DFT results

ordered Li<sub>3</sub>As<sub>0.5</sub>Sb<sub>0.5</sub> (#187) / r2SCAN+SOC / calculated energy band gap: 0.63 eV
ilmenite-type NaNbO<sub>3</sub> (#148), +2% biaxial strain parallel to (0001), zero out-of-plane strain / HSE06 / calculated energy band gap: 5.52 eV [expt.: unstrained NaNbO3 (Pbcm): band gap = 3.4 eV (approximate typical value)]
BaCrNiAs<sub>2</sub> (#119), +2.4% biaxial strain parallel to (100) / LDA / calculated energy band gap: 0.00 eV
mazorite (Ba<sub>3</sub>P<sub>2</sub>O<sub>8</sub>), [1-100], [11-20] shear strain component = +2.25% / PBEsol / calculated energy band gap: 5.32 eV
AgNCO (#63), +2% biaxial strain parallel to (100) / HSE06+D3 (remark: doubtful: it relaxed to a cell whose proportions differ from the given one's by over 8%) / calculated energy band gap: 3.43 eV [expt.: unstrained AgNCO (Cmcm): optical gap = 4.0 eV (optical)]
BaCaBiF (#129) / PBEsol / calculated energy band gap: 0.91 eV
LuCaPO (R-3m) / TASK / calculated energy band gap: 2.61 eV
Hg<sub>5</sub>Sn<sub>3</sub>Se<sub>8</sub> (#166) / r²SCAN / calculated energy band gap: 0.00 eV
Mg3ZnO4 (C2/m), +0.75% biaxial strain in the (100) plane / HSE06 / calculated energy band gap: 5.04 eV
Ti<sub>3</sub>Mo<sub>3</sub>C<sub>4</sub>N<sub>2</sub> (#99) / SG4 / calculated energy band gap: 0.00 eV
paramontroseite VO<sub>2</sub> (#62), +2.4% biaxial strain parallel to (010) / r²SCAN / calculated energy band gap: 0.00 eV [expt.: unstrained VO2 (phase not stated): band gap = 0.6 eV (insulating phase)]
LuTaS<sub>4</sub> (#13) / HSE03 / calculated energy band gap: 1.58 eV
wurtzite BP / HSE06 / calculated energy band gap: 1.79 eV [expt.: BP (zinc blende, F-43m): band gap = 2.0 eV]
BaZrAs<sub>2</sub>O<sub>8</sub> (#12) / HSE06 / calculated energy band gap: 5.81 eV
scheelite-type ScVO<sub>4</sub>, -1.5% biaxial strain parallel to (001) / HSE06 / calculated energy band gap: 4.03 eV [expt.: unstrained ScVO4 (I41/amd): optical gap = 3.49 eV (77 K, lowest band of the luminescence excitation spectrum)]
YTi<sub>2</sub>N<sub>3</sub> (#139), 6 GPa / PBEsol+DMFT / calculated energy band gap: 0.00 eV